| Compound | Space group | Case | measured | Method | Remark | Volume [Å³ per atom] |
|---|---|---|---|---|---|---|
| Ge1 Sc2 Se1 Te3 | Imm2, No. 44 | at 0.5 GPa | - | r²SCAN | - | 28 |
| MnAuSb | P4/nmm | - | MnAuSb (F-43m): volume = 21.58 Å³/atom (diffraction) | r2SCAN+rVV10 | not the ground state; doubtful | 22 |
| hcp tin | - | at 4.5 GPa | Sn (I41/amd) at ambient pressure: volume = 27.06 Å³/atom (298 K, diffraction) | GFN1-xTB (tight binding) | - | 20 |
| BaSrFeBiSe6 | F-43m | - | - | MACE-MPA-0 (machine-learned potential) | - | 29 |
| trigonal tellurium | - | +1% biaxial strain parallel to (0001) | unstrained Te (P3121): volume = 33.99 Å³/atom (diffraction) | GGA-PBE | - | 36 |
| ordered Cd0.2Mg0.8O | I-4m2, No. 119 | - | - | PET-OMat-S (machine-learned potential) | - | 13 |
| Ag5 Sr2 Zn5 | P6mm, No. 183 | +1.5% biaxial strain parallel to (0001) | - | GGA-PBE | - | 21 |
| Co1 Ru2 | P-3m1, No. 164 | - | - | GGA-PBE | - | 13 |
| hexagonal lithium antimonide | - | at 1.5 GPa | Li3Sb (P63/mmc) at ambient pressure: volume = 19.88 Å³/atom (diffraction) | MACE-MPA-0 (machine-learned potential) | - | 19 |
| GeSi3O8 | P321 | +2% biaxial strain in the (0001) plane | - | GGA-PBEsol | - | 17 |
| Ba2 O6 Pb1 Ti1 | P4/mmm, No. 123 | - | - | MACE-MPA-0 (machine-learned potential) | - | 15 |
| NbTiN2 | P3m1 | - | - | PET-OMat-S (machine-learned potential) | - | 13 |
| Ca1 Ga1 Li1 | P-6m2, No. 187 | -0.8% biaxial strain parallel to (0001) | - | GGA-PBEsol | - | 22 |
| Al6 La1 | Pm-3m, No. 221 | - | - | WC | - | 31 |
| PZO (PbZrO3) | Amm2, No. 38 | - | volume = 14.36 Å³/atom (diffraction) | RPBE | - | 15 |
| ordered Cd0.5Zn0.5S | P3m1, No. 156 | - | - | GGA-PBE | - | 23 |